First-principles data

| crystal | space group | method | remark | average volume per atom [A^3/atom] | experiment |
|---|---|---|---|---|---|
| In | R-3m | HISS+SOC | - | 26 | In (I4/mmm): volume 25.49 Å³/atom (diffraction) |
| ordered Ga$_{0.5}$In$_{0.5}$As | Pmc2$_1$ | vdW-DF3-opt2 | - | 26 | - |
| La6SiPb2 | Amm2 | SevenNet-l3i5 (machine-learned potential) | doubtful | 33 | - |
| IrNi2Cu2Al5 | P4mm | PET-OMat-S (machine-learned potential) | - | 13 | - |